SrFeOTe (Cmcm); DFT-PBEsol; ρ_calc 5.506 g/cc; nearest-neighbor distance averaged over all atoms 2.244 angstrom; lattice parameter along the a axis 4.472 angstrom; unit-cell parameter b 19.13 angstrom; lattice parameter c 4.048 angstrom; average Fe-site bond length (3 nearest neighbors) 1.979 angstrom
Ba2TiSnO6 (P4/mmm), at 9 GPa; DFT-PBE (remark: doubtful); orientationally averaged effective hole mass (harmonic average) 1.371 m_e
InTe (P63/mmc); PBE+D3(BJ); ρ_calc 6.731 g/cc; nearest-neighbor distance averaged over all atoms 3.109 angstrom; lattice parameter along the a axis 4.263 angstrom; lattice parameter c 7.601 angstrom; shortest interatomic distance involving In 3.109 angstrom; vs experiment: InTe (I4/mcm): density = 6.29 g/cm³ (298 K)
PbGeO₂ (Cmc2₁); DFT-PBEsol; ρ_calc 8.129 g/cc; nearest-neighbor distance averaged over all atoms 1.987 angstrom; lattice parameter along the a axis 4.785 angstrom; unit-cell parameter b 4.984 angstrom; average Pb-site bond length (5 nearest neighbors) 2.509 angstrom
Hf2SSe3 (P3m1), +2.4% uniaxial strain along [11-20]; hybrid DFT (HSE06); calculated E_g (direct) 1.824 eV; vs experiment: unstrained Hf2SSe3 (alloy, P-3m1): band gap = 1.35 eV (300 K, optical absorption edge)
In₂MnFeO₆ (P2₁/c); PBE+U; formation energy per atom -1.9 eV per atom
Ga₇As₆Sb (R3m); PET-OMAD-S (machine-learned potential); volume 23 Å³ per atom
TaSbO₅ (I4mm); DFT-PBEsol; electron effective mass m* 0.93 m_e
CoPdNi₂ (I4/mmm); DFT (LDA); average DOS within approximately ±0.2 eV of the Fermi level 1.352 states/eV per atom; average Fermi velocity 2.501 10⁵ m/s; spin polarisation near the Fermi level -74.79 %; largest single-site spin moment (m_max) 1.821 Bohr magnetons
β-quartz GeO2 (P6222); vdW-DF-cx; volume 17 Å³ per atom; vs experiment: GeO2 (P42/mnm): volume = 9.21 Å³/atom (diffraction)
w-BN (P6₃mc); PET-OMAD-S (machine-learned potential) (remark: doubtful: it includes the strain energy of another functional's geometry); formation energy per atom -1.4 eV per atom; vs experiment: formation enthalpy = -262 kJ/mol, or -1.36 eV/atom (w-BN (wurtzitic), 298 K, derived from measured w-BN to h-BN transformation enthalpy, differential scanning calorimetry)
Ba₂TiRuO₆ (Fm3̄m); SevenNet-0 (machine-learned potential); formation energy per atom -2.5 eV per atom
Sb₄S₃Se₃ (Pm), biaxial ε_∥ = -1.2%, (001) plane; PBE+D3(BJ); d_max from Sb to its first coordination shell 3.266 angstrom; lattice strain Δd/d_0 of the (001) planes 1.234 %
TiO (P42/mmc), at 10 GPa; DFT (LDA); volume 11 Å³ per atom; vs experiment: TiO (Fm-3m) at ambient pressure: volume = 9.89 Å³/atom (diffraction)
MnFeNi₂ (Pmmm); DFT-PBEsol; volume 11 Å³ per atom
AlB₂N₃ (Cmc2₁), 8 GPa; HSE06@PBE; calculated E_g (direct) 6.116 eV